stannite Cu2HgSnS4 / DFT-HSE06 / calculated electronic band gap 0.73 eV [experimental value: band gap 0.83 eV (powder, UV/Vis/NIR diffuse reflectance)]
LaTeO3F (P-1), +0.5% uniaxial strain along [100] / DFT-r2SCAN / largest Te–ligand distance in the first coordination shell 1.883 Å
InGa3Al2N6 (P-4m2, no. 115) / B3LYP / calculated minimum direct band gap 3.124 eV
Mg3Ga3Si2TaO14 (P321, no. 150) / SevenNet-0 (machine-learned potential) / ΔHf -2.46 eV/atom
Cd3Zn2Se3STe (Cm, no. 8), -1% [010] uniaxial strain / DFT-HSE06 / unit-cell edge length a 22.16 Å / unit-cell edge length b 4.184 Å / lattice constant c 5.987 Å / density 5.369 g/cm³ / average distance from each atom to its closest neighbor 2.517 Å / shortest center-to-vertex distance in the Cd coordination polyhedron 2.557 Å
Y3ScO6 (R-3, no. 148), +2% [11-20] uniaxial strain / DFT-PBEsol / static dielectric constant ε0 14.2
LaTaN2S (P4mm, no. 99) / Hartree-Fock / calculated electronic band gap 7.78 eV
ZrTiO4 (C2, no. 5), +1.5% equibiaxial strain in (001) / GW (G0W0@PBE) / calculated electronic band gap 4.44 eV [experimental value: unstrained ZrTiO4 (alloy, Pbcn): band gap 3.65 eV (diffuse reflectance at room temperature)]
MgTiRuIr (F-43m, no. 216) / DFT-r2SCAN / density of states within about 0.2 eV of the Fermi energy 0.646 states/eV per atom / average vF 4.756 10⁵ m/s
Co2CuSi2 (P4/mbm) / DFT-PBEsol (remark: without LO-TO splitting) / ω_max(Γ) 475 cm-1
AlInAsSb (R3m, no. 160) / DFT-r2SCAN / calculated minimum direct band gap 0.407 eV
CaAg5In (I-4m2, no. 119) / DFT-r2SCAN / ΔHf -0.19 eV/atom
Ta3Pd2 (I4/mmm, no. 139) / DFT-HSE06 / K0 211 GPa
Ti4MoCo3 (P4/mmm, no. 123) / DFT-PBEsol / ΔHf -0.34 eV/atom
Ir5Al4Ge (P4/mmm, no. 123), -2% [110] uniaxial strain / DFT-PBEsol (remark: doubtful: the k-mesh, or the interpolation on it, may be too coarse) / lattice constant c 16.12 Å / average strain perpendicular to the loading direction 0.834 %
ZnSe (P3m1, no. 156) / DFT-PBEsol (remark: doubtful) / average high-frequency dielectric constant 7.344 / n∞ (orientational average) 2.710 [experimental value: ZnSe (F-43m): electronic permittivity 5.75 (286 K), refractive index 2.41 (mid-infrared)]
MgZnO2 (R3m, no. 160), at a pressure of 4 GPa / PBEsol on HSE06 bands + SOC / orientation-averaged electron mobility at 300 K 212.6 cm2/V·s / μe,ab (300 K) 214.1 cm2/V·s / μn (∥ c, T = 300 K) 209.6 cm2/V·s
Ti2TaGeSi5 (C2, no. 5) / PET-MAD-S 1.6 (machine-learned potential) / K0 142 GPa
LuRuZn2 (I4/mmm, no. 139) / DFT-PBEsol / C13 103.9 GPa / C33 164.7 GPa / C44 73.26 GPa / unscreened plasma energy averaged over polarisation directions 5.000 eV / bare in-plane plasma frequency ωp,ab 5.230 eV / Drude plasma frequency for light polarized along c 4.505 eV
In2Al3N5 (R3m, no. 160) / DFT-r2SCAN / static dielectric constant ε0 9.8
SrPb3O4 (I4mm) / DFT-HSE06 / ΔHf -1.41 eV/atom
Ca3Ga2O6 (I4/mmm, no. 139), at a pressure of 6 GPa / r2SCAN+SOC / mean atomic volume 11.7 Å³/atom
CrB-type SrSi (Cmcm) / DFT-r2SCAN / minimum optical phonon frequency ω_min at the Γ point (imaginary modes negative) 111.0 cm-1
TiMo3 (Immm, no. 71) / DFT-r2SCAN (remark: without LO-TO splitting) / ω_max(Γ) 302 cm-1